DFT (PBEsol) run on Ge5Si7 in Cm, -1% biaxial strain in the (001) plane finished: lattice constant a = 20.30 Å, b = 3.884 Å, lattice parameter c = 6.805 Å, theoretical density = 3.696 g cm⁻³, mean nearest-neighbor separation = 2.367 Å, shortest Ge nearest-neighbour distance = 2.385 Å
DFT (r2SCAN) run on SnAg₃P₇ in No. 11, ε_biax = +1% in the (001) plane finished: lattice constant a = 6.441 Å, b = 11.25 Å, lattice parameter c = 6.513 Å, theoretical density = 4.894 g cm⁻³, mean nearest-neighbor separation = 2.317 Å, shortest Sn nearest-neighbour distance = 2.635 Å; vs observed: SnAg3P7 (P21/m): a = 6.36, b = 11.071, c = 6.518 Å (diffraction structure determination, on the paper's own axes)
DFT (PBE) run on CdMgSSe in P3m1 finished: lattice constant a = 4.214 Å, lattice parameter c = 13.69 Å, theoretical density = 3.907 g cm⁻³, mean nearest-neighbor separation = 2.563 Å, shortest Cd nearest-neighbour distance = 2.564 Å, maximum first-shell bond length around cadmium = 2.634 Å
DFT (PBEsol) run on In2PAs in R3m finished: lattice constant a = 4.232 Å, lattice parameter c = 82.93 Å, theoretical density = 5.199 g cm⁻³, mean nearest-neighbor separation = 2.573 Å, shortest P nearest-neighbour distance = 2.548 Å, maximum first-shell bond length around phosphorus = 2.573 Å
DFT (PBEsol) run on InSc₆N₇ in No. 166 finished: lattice constant a = 3.188 Å, lattice parameter c = 54.35 Å, theoretical density = 5.026 g cm⁻³, mean nearest-neighbor separation = 2.242 Å
DFT (PBEsol) run on Rb2Zn3GeAs4 in C222, +1% biaxial strain in the (001) plane finished: lattice constant a = 5.813 Å, b = 14.70 Å, lattice parameter c = 5.701 Å, theoretical density = 5.040 g cm⁻³, mean nearest-neighbor separation = 2.730 Å, shortest Zn nearest-neighbour distance = 2.548 Å
DFT (PBE) run on ordered Sn₀.₅Ge₀.₅N in No. 46, ε_biax = +1.5% in the (010) plane finished: lattice constant a = 5.794 Å, b = 7.744 Å, lattice parameter c = 5.231 Å, theoretical density = 6.208 g cm⁻³, mean nearest-neighbor separation = 1.986 Å, shortest N nearest-neighbour distance = 1.855 Å
DFT (PBEsol) run on orthorhombic Al₆Mn finished: lattice constant a = 7.497 Å, b = 6.425 Å, lattice parameter c = 8.764 Å, theoretical density = 3.411 g cm⁻³, mean nearest-neighbor separation = 2.488 Å; vs observed: a = 7.552, b = 6.498, c = 8.87 Å (on the paper's own axes), density 3.3065 g/cm³ (single crystal, contains slight Zn, Zn0.03Mn0.96Al6, X-ray density)
DFT (PBE) run on PtIrO₄ in No. 47, ε_biax = -0.5% in the (001) plane finished: lattice constant a = 3.197 Å, b = 6.407 Å, lattice parameter c = 6.475 Å, theoretical density = 11.30 g cm⁻³, mean nearest-neighbor separation = 1.987 Å, shortest Pt nearest-neighbour distance = 1.991 Å
DFT (r2SCAN) run on sodium zinc orthosilicate (Na₂ZnSiO₄) in No. 7, ε_biax = +1.2% in the (001) plane finished: lattice constant a = 5.293 Å, b = 5.512 Å, lattice parameter c = 8.674 Å, theoretical density = 3.357 g cm⁻³, mean nearest-neighbor separation = 1.838 Å, shortest Si nearest-neighbour distance = 1.638 Å; vs observed: Na2ZnSiO4 (Pc): a = 5.24 Å (diffraction, on the paper's own axes); unstrained Na2ZnSiO4 (Pc): density 3.4 g/cm³ (single crystal)
DFT (PBE) run on InGaS3 in C2/m, +2% biaxial strain in the (100) plane finished: lattice constant a = 16.33 Å, b = 3.874 Å, lattice parameter c = 7.365 Å, theoretical density = 4.097 g cm⁻³, mean nearest-neighbor separation = 2.375 Å, shortest Ga nearest-neighbour distance = 2.300 Å
DFT (PBEsol) run on Ni₄PtFe₃ in No. 166, ε_biax = +1.5% in the (0001) plane finished: lattice constant a = 5.120 Å, lattice parameter c = 12.32 Å, theoretical density = 10.64 g cm⁻³, mean nearest-neighbor separation = 2.530 Å, shortest Fe nearest-neighbour distance = 2.530 Å, maximum first-shell bond length around iron = 2.560 Å
DFT (PBEsol) run on ordered Ta₀.₂Nb₀.₈N in No. 187, ε_biax = +0.5% in the (0001) plane finished: lattice constant a = 2.947 Å, lattice parameter c = 14.27 Å, theoretical density = 9.632 g cm⁻³, mean nearest-neighbor separation = 2.219 Å, shortest Nb nearest-neighbour distance = 2.219 Å, maximum first-shell bond length around niobium = 2.227 Å
DFT (r2SCAN) run on ordered HfW₀.₅Mo₁.₅N₃ in No. 156, under an applied pressure of 1.5 GPa finished: lattice constant a = 2.920 Å, lattice parameter c = 17.16 Å, theoretical density = 11.96 g cm⁻³, mean nearest-neighbor separation = 2.201 Å, shortest W nearest-neighbour distance = 2.188 Å, maximum first-shell bond length around tungsten = 2.201 Å
DFT (PBE) run on VTaO₅ in No. 31, ε_biax = +1.5% in the (100) plane finished: lattice constant a = 3.713 Å, b = 4.040 Å, lattice parameter c = 12.67 Å, theoretical density = 5.451 g cm⁻³, mean nearest-neighbor separation = 1.784 Å, shortest Ta nearest-neighbour distance = 1.820 Å
DFT (PBEsol) run on GaAlSb2 in R3m, -1% biaxial strain in the (0001) plane finished: lattice constant a = 4.300 Å, lattice parameter c = 21.39 Å, theoretical density = 4.949 g cm⁻³, mean nearest-neighbor separation = 2.643 Å, shortest Ga nearest-neighbour distance = 2.639 Å, maximum first-shell bond length around gallium = 2.646 Å
DFT (PBEsol) run on SnHfS₄ in No. 74 finished: lattice constant a = 7.198 Å, b = 7.297 Å, lattice parameter c = 10.40 Å, theoretical density = 5.171 g cm⁻³, mean nearest-neighbor separation = 2.540 Å
DFT (r2SCAN) run on ordered AlP₀.₇₅As₀.₂₅ in No. 38, under uniaxial strain of -1.2% in the [010] direction finished: lattice constant a = 3.911 Å, b = 7.724 Å, lattice parameter c = 11.11 Å, theoretical density = 2.728 g cm⁻³, mean nearest-neighbor separation = 2.374 Å, shortest P nearest-neighbour distance = 2.360 Å
DFT (PBE) run on ordered Hg₀.₅Zn₀.₅S₀.₅Te₀.₅ in No. 160 finished: lattice constant a = 4.290 Å, lattice parameter c = 42.46 Å, theoretical density = 6.265 g cm⁻³, mean nearest-neighbor separation = 2.534 Å
DFT (PBE) run on Mg₂PCl in No. 160, ε_biax = -1.2% in the (0001) plane finished: lattice constant a = 4.200 Å, lattice parameter c = 20.21 Å, theoretical density = 1.856 g cm⁻³, mean nearest-neighbor separation = 2.463 Å, shortest P nearest-neighbour distance = 2.381 Å, maximum first-shell bond length around phosphorus = 2.444 Å
DFT (PBEsol) run on Ga₅InAs₆ in No. 156, under uniaxial strain of -3% in the [0001] direction finished: lattice constant a = 4.059 Å, lattice parameter c = 19.44 Å, theoretical density = 5.465 g cm⁻³, mean nearest-neighbor separation = 2.435 Å, shortest As nearest-neighbour distance = 2.409 Å, maximum first-shell bond length around arsenic = 2.586 Å
DFT (PBEsol) run on AuAl₂ in No. 140, ε_biax = +2.25% in the (110) plane finished: lattice constant a = 6.189 Å, lattice parameter c = 5.462 Å, theoretical density = 7.979 g cm⁻³, mean nearest-neighbor separation = 2.665 Å, shortest Au nearest-neighbour distance = 2.691 Å, maximum first-shell bond length around gold = 2.748 Å; vs observed: unstrained AuAl2 (fcc, Fm-3m): density 7.71 g/cm³ (X-ray density from lattice constant)
DFT (PBE) run on TiIrSi2 in P4/mmm finished: lattice constant a = 3.961 Å, lattice parameter c = 3.545 Å, theoretical density = 8.848 g cm⁻³, mean nearest-neighbor separation = 2.658 Å
PBE+D3(BJ) run on ordered In₀.₅Ga₀.₅Se in No. 164, ε_biax = +2.4% in the (0001) plane finished: lattice constant a = 3.987 Å, lattice parameter c = 16.15 Å, theoretical density = 5.117 g cm⁻³, mean nearest-neighbor separation = 2.592 Å, shortest Ga nearest-neighbour distance = 2.546 Å, maximum first-shell bond length around gallium = 2.629 Å
DFT (PBEsol) run on AuInZr2O6 in Pmm2 finished: lattice constant a = 3.886 Å, b = 8.863 Å, lattice parameter c = 3.894 Å, theoretical density = 7.308 g cm⁻³, mean nearest-neighbor separation = 2.043 Å
rev-vdW-DF2 run on AlB₃N₃P in No. 44, under an applied pressure of 4.5 GPa finished: lattice constant a = 5.690 Å, b = 5.967 Å, lattice parameter c = 4.934 Å, theoretical density = 2.625 g cm⁻³, mean nearest-neighbor separation = 1.543 Å, shortest N nearest-neighbour distance = 1.440 Å
DFT (PBE) run on Mn3IrAl3Sn in P-6m2 finished: lattice constant a = 5.384 Å, lattice parameter c = 4.558 Å, theoretical density = 8.077 g cm⁻³, mean nearest-neighbor separation = 2.647 Å, shortest Ir nearest-neighbour distance = 2.693 Å, maximum first-shell bond length around iridium = 2.748 Å
DFT (PBEsol) run on Hf2CuAl3 in Cm, -1% biaxial strain in the (001) plane finished: lattice constant a = 9.610 Å, b = 4.247 Å, lattice parameter c = 6.227 Å, theoretical density = 8.457 g cm⁻³, mean nearest-neighbor separation = 2.581 Å, shortest Al nearest-neighbour distance = 2.414 Å
DFT (PBEsol) run on ScSi₂TaO₈ in No. 119, ε_biax = -0.75% in the (110) plane finished: lattice constant a = 6.493 Å, lattice parameter c = 5.872 Å, theoretical density = 5.502 g cm⁻³, mean nearest-neighbor separation = 1.701 Å, shortest Si nearest-neighbour distance = 1.627 Å, maximum first-shell bond length around silicon = 1.628 Å
DFT (PBEsol) run on Na4LiF5 in R-3m finished: lattice constant a = 3.185 Å, lattice parameter c = 39.27 Å, theoretical density = 2.800 g cm⁻³, mean nearest-neighbor separation = 2.244 Å
DFT (PBE) run on ordered CuIn₀.₅Ga₀.₅O₂ in No. 164 finished: lattice constant a = 3.190 Å, lattice parameter c = 11.68 Å, theoretical density = 6.063 g cm⁻³, mean nearest-neighbor separation = 1.927 Å
PBE+D3(BJ) run on TaWS2Se2 in P-6m2, -0.8% uniaxial strain along [11-20] finished: lattice constant a = 3.283 Å, lattice parameter c = 12.42 Å, theoretical density = 8.447 g cm⁻³, mean nearest-neighbor separation = 2.498 Å, shortest S nearest-neighbour distance = 2.432 Å, maximum first-shell bond length around sulfur = 2.439 Å